HSE06 hybrid DFT gives HgO [P42/ncm] a theoretical Eg of 2.54 eV. As measured, HgO (Pnma) has a band gap of 1.9 eV (powder).